First-principles data

La2TiN2Se2 [I4/mmm]
functional: r²SCAN
mean atomic volume: 18.9 Å^3/atom

MoAu2 [Immm]
functional: EAM (force field)
mean atomic volume: 17.3 Å^3/atom

Hg2CdTe3 [No. 139]
functional: PBEsol
mean atomic volume: 27.1 Å^3/atom

Nb3W3Mo2 [No. 35]
functional: LDA
mean atomic volume: 15.9 Å^3/atom

WV3O8 [Immm]
functional: PET-OMat-S (machine-learned potential)
mean atomic volume: 11.0 Å^3/atom

C6H6O4 [P21], at 2 GPa
functional: HSE06+D3
mean atomic volume: 8.5 Å^3/atom
measured: C6H6O4 (P21) at ambient pressure: volume 9.73 Å³/atom (173 K, diffraction)

Nb3VAs4Te4 [No. 5], at 2 GPa
functional: SevenNet-l3i5 (machine-learned potential)
mean atomic volume: 20.4 Å^3/atom

TaNbWMo [No. 216], +0.75% uniaxial strain along [001]
functional: SevenNet-l3i5 (machine-learned potential)
mean atomic volume: 17.1 Å^3/atom

W4Ta3ReSn4 [Amm2]
functional: r²SCAN+rVV10
mean atomic volume: 19.2 Å^3/atom

Cs2NaLaBr2Cl4 [P4/mmm], P4/mmm order with 33% unlike pairs
functional: LDA
mean atomic volume: 34.1 Å^3/atom

SrSnSb2O8 [C2/m]
functional: MACE-MPA-0 (machine-learned potential)
mean atomic volume: 16.1 Å^3/atom

HfZr3SnO10 [R3m]
functional: PBEsol
mean atomic volume: 10.8 Å^3/atom